Computed values

Fe8Co2InSn in I4/mmm, #139; HSEsol; calculated band gap: 0.0 eV
SrNbNO2 in P4mm, #99, shear strain of +4.5% between the [100] and [001] directions; QSGW; calculated band gap: 3.9 eV; vs observed: unstrained SrNbNO2 (alloy, I4/mcm): band gap = 1.9 eV (optical absorption edge)
CaPtP in P63/mmc, #194; rev-vdW-DF2; calculated band gap: 0.0 eV
In5AlP4As2 in P3m1, #156, same cell size and shape as In5AlP4Sb2; r2SCAN; calculated band gap: 0.3 eV